Simulation summary

beta-indium(II) selenide (P6_3/mmc, No. 194), isolated sheet, 1 layer by PBE+D4+SOC → electron affinity χ 4.31 eV [experimental value: InSe (layered, R3m): electron affinity 4.45 eV (few layers)]
NbTiSi4 (Pmma, No. 51), Ga(Si) defect (site 1 of 4), 12.5% Ga by LAK (remark: doubtful: the average over energy may be far from the value at the Fermi level itself, and can even change the other way) → D(E) averaged from about 0.4 eV below to about 0.4 eV above EF 0.279 states/eV per atom
titanium(III) bromide (TiBr3) (R-3, No. 148), isolated sheet, 1 layer by PBE+D3(BJ) → work function φ 4.96 eV
ordered GeSe0.5Te0.5 (Cm, No. 8), (010)-oriented surface, 4.0 Å film by r2SCAN → electron affinity χ 4.03 eV
trigonal lithium metaniobate, (11-20)-oriented surface, 5.2 Å film by PBE → electron affinity χ 2.75 eV [experimental value: LiNbO3 (R3c): electron affinity 1.5 eV]
VTaO5 (P2_1/m, No. 11) by PBEsol → cell volume per atom 12.9 Å³/atom [experimental value: VTaO5 (Pnma): volume 16.19 Å³/atom (diffraction)]
ordered Al0.75In0.25P0.25As0.5Sb0.25 (Amm2, No. 38), neutral In(Al) defect (next to 2 As, 2 P and 2 Sb), 32-atom cell, from the pure elements by PBEsol → E_f 0.76 eV
Al6C3N2 (R-3m, No. 166), neutral C(Al) defect (next to 1 C and 3 N), 33-atom cell by PBE+D3(BJ) (remark: doubtful: the moment doesn't fit the electron count, so bands are partly filled on this k-mesh) → total spin moment ms of the cell 0.600 μB, maximum local spin moment 0.088 μB
ordered GaAs0.2Sb0.8 (Imm2, No. 44) by MACE-MPA-0 (machine-learned potential) → polycrystalline shear modulus in the Voigt-Reuss-Hill approximation 25.97 GPa, E_Hill 66.23 GPa, Voigt-Reuss-Hill Poisson ratio ν_VRH 0.275, calculated Vickers hardness (empirical relation) 3.921 GPa, polycrystalline longitudinal elastic wave velocity vl 3.976 km s⁻¹, S-wave velocity of the polycrystalline material 2.215 km s⁻¹
RuBiO3 (R3c, No. 161), neutral Ru(Bi) defect, 30-atom cell, from the pure elements by PBE (remark: doubtful: it includes the strain energy of another functional's geometry) → E_f 1.61 eV
AlY2LaO6 (R3, No. 146) by r2SCAN → calculated width of the largest electronic gap close to EF 4.669 eV, calculated electronic gap between occupied and empty levels 4.669 eV
monoclinic caesium dihydrogen phosphate (P2_1/m, No. 11), neutral V(O) defect (site 1 of 3), 32-atom cell by PBEsol → avg. 1NN radial relaxation around the defect (+ outward, − inward) -1.034 Å, maximum atomic displacement in the host lattice 1.051 Å
scheelite-type zirconium(IV) silicate by PBEsol → highest Γ-point phonon frequency of the simulation cell 875.0 cm^-1
TiHfC (Cmmm, No. 65) by PBE → unit cell dimension a 7.073 Å, lattice constant b 7.703 Å, cell length c 3.257 Å, ρ 8.921 g/cm³, mean distance to the closest neighbouring atom 2.181 Å, shortest nearest-neighbor distance 2.133 Å
NbTaN (P31m, No. 157), neutral V(N) defect (site 1 of 2), 27-atom cell by r2SCAN → D(E) averaged from about 0.4 eV below to about 0.4 eV above EF 0.477 states/eV per atom
MoW2Si6 (C222, No. 21), (001)-oriented surface, 19.7 Å film by LDA → work function φ 4.46 eV
ordered CdS0.5Se0.5 (P3m1, No. 156), Zn(Cd) defect (next to 3 S and 1 Se), 1 in 18 by HSE06@PBE → calculated width of the largest electronic gap close to EF 1.691 eV, calculated electronic gap between occupied and empty levels 1.691 eV
AlPd5I2 (I4/mmm, No. 139) by r2SCAN → D(E) averaged from about 0.2 eV below to about 0.2 eV above EF 0.373 states/eV per atom
Cu2SeO5 (C2/m, No. 12) by LDA → maximum local spin moment 0.015 μB
ordered GaP0.2As0.4Sb0.4 (R3m, No. 160), (11-20)-oriented surface, 4.1 Å film by LDA → electron affinity χ 3.94 eV
Pt3SnS4Se4 (P2/m, No. 10) by rVV10 → polycrystalline shear modulus in the Voigt-Reuss-Hill approximation 27.67 GPa, E_Hill 69.30 GPa
GaB5Sb2As4 (Cm) by MACE-MPA-0 (machine-learned potential) → formation enthalpy 0.20 eV/atom
ZnHfO3 (R32, No. 155), neutral O(i) defect, 40-atom cell by PBEsol → maximum atomic displacement in the host lattice 0.731 Å
SnHfS2Se2 (Pm, No. 6) by PBE+D3(BJ) → cell volume per atom 23.8 Å³/atom